First-principles data

When Cu$_{2}$ZnSnS$_{4}$ (I-4, No. 82) (-1.6% biaxial strain in the (001) plane) is calculated with PBEsol, the volume is 19.3 Å³ per atom. As measured, unstrained Cu2ZnSnS4 (I-4) has a volume of 20.02 Å³/atom (293 K, diffraction).

We ran r²SCAN0 on w-BN (P6$_{3}$mc, No. 186) and found that its computed band gap is 7.62 eV. In experiments on BN (hexagonal, P63/mmc), the band gap is 6.4 eV (approximate).